DFT results

Within GGA-PBEsol, FeCo2Ga3 (P4/mmm, tetragonal) ((001) in-plane biaxial strain of +1%) is found to have a net magnetic moment μ of 0.03 μB per atom.
Mn3NP (Cmcm, orthorhombic) was studied in GGA-PBEsol, where its net magnetic moment μ equals 1.10 μB per atom.
TiAg (Fd-3m) was studied in PBEsol+SOC, where its net magnetic moment μ equals 0.67 μB per atom.
Within GGA-PBEsol, Pt3Ni4Cu (I4/mmm) (at 10 GPa) is found to have a net magnetic moment μ of 0.31 μB per atom.
Within r²SCAN, VFeCoPt (Pmmm, orthorhombic) (remark: doubtful) is found to have a net magnetic moment μ of 0.46 μB per atom.
beta-Mn2V2O7 (C2/m) (-0.8% biaxial strain in the (001) plane) was studied in HSE, where its net magnetic moment μ equals 0.91 μB per atom.
Co5Al7 (Amm2) (+1.5% shear strain between [100] and [010]) was studied in GGA-PBEsol, where its net magnetic moment μ equals 0.06 μB per atom.
CoPt3 (C2/m, monoclinic) (all spins aligned parallel) was studied in r²SCAN, where its net magnetic moment μ equals 0.80 μB per atom. In the lab, Co0.25Pt0.75 (Pm-3m) shows a saturation moment per atom of 0.61 μB.
Within GGA-PBEsol, CuAgBiF8 (Cm, monoclinic) is found to have a net magnetic moment μ of 0.09 μB per atom.
Within LDA, Fe2NiZnN (P4/mmm) is found to have a net magnetic moment μ of 0.59 μB per atom.
Within AM05, FeCoPdNi (P2/m, monoclinic) (+1% biaxial strain in (001), no Poisson relaxation) is found to have a net magnetic moment μ of 1.38 μB per atom. In experiments on unstrained Fe0.25Co0.25Ni0.25Pd0.25 (alloy, Fm-3m), the saturation moment per atom is 1.458 μB (50 K, isothermal magnetization curve).
Within PBEsol+SOC, RbCo2Se2 (I4/mmm, tetragonal) is found to have a net magnetic moment μ of 0.35 μB per atom.